| Formula | Symmetry | System | Method | Remark | Net moment [μB per atom] | measured |
|---|---|---|---|---|---|---|
| Cu2NiTi3S8 | R-3m | +1.6% biaxial strain in the (0001) plane, other dimensions held | DFT-PBE | - | 0.12 | - |
| Fe3Ni | Pm-3m | lattice parameters set to Fe3Pt values | DFT-PBE | - | 2.17 | - |
| FeCoAl2As2 | R-3m | biaxial ε∥ = +1%, (11-20) plane | DFT-PBE | - | 0.07 | - |
| VNCl | Cmmm | - | r2SCAN+D3(BJ)-ATM | - | 0.24 | - |
| MoVSTe3 | P3m1 | - | r2SCAN+rVV10 | - | 0.17 | - |
| MoCoIr | Imma | - | DFT-PBEsol | - | 0.36 | - |
| NiPt | P-6m2 | - | DFT (r2SCAN) | - | 0.57 | Ni0.5Pt0.5 (alloy, Fm-3m): saturation moment per atom = 0.22 μB (average moment per atom) |
| CoNiAl2 | P4/mmm | - | DFT-PBEsol | - | 0.13 | - |
| SrEu | Cmmm | shear strain of +4.5% between the [010] and [001] directions | WC | - | 0.00 | - |
| NiFe | C2/m | uniaxially strained by +1.6% along [001] | WC | - | 1.62 | unstrained NiFe (alloy, Fm-3m): saturation moment per atom = 1.64 μB (magnetic induction) |
| KCrF3 | I4/mcm | - | PBEsol+U | - | 0.80 | - |
| Fe4Ni | R-3m | P = 4.5 GPa | DFT-PBEsol | - | 1.28 | Fe0.8Ni0.2 (alloy) at ambient pressure: saturation moment per atom = 2.22 μB |
| CoMnV2O7 | C2 | uniaxially strained by +1.5% along [010] | DFT-PBEsol | - | 0.71 | - |
| spinel MgCr2O4 | - | uniaxially strained by -0.8% along [111] | DFT-PBEsol | not the ground state | 0.86 | - |
| CoF2 | P42/mnm | +4.5% shear strain between [100] and [001] | DFT-PBEsol | - | 1.00 | - |
| Sr3TiRuO7 | I4mm | - | r2SCAN+rVV10 | doubtful | 0.17 | - |
| CuCrO2 | C2/m | - | LDA+U | - | 0.00 | - |
| Hf2ZrVO8 | C2/m | - | DFT-PBEsol | - | 0.08 | - |
| WVS2Se2 | P3m1 | lattice parameters set to WMoS2Se2 values | PBE+D3(BJ) | - | 0.14 | - |
| BaNbMnBi2 | I-4m2 | - | MS2 | - | 0.41 | - |
| MnFe2 | C2/m | - | SCAN | - | 0.00 | - |
| CdNi3O4 | Pm-3m | +0.5% uniaxial strain along [111] | DFT (LDA) | doubtful | 0.00 | - |
| PbFe2TiO6 | R3 | - | revPBE | - | 0.00 | - |
| Ag7MnAs4 | P-42m | - | DFT-PBE | - | 0.25 | - |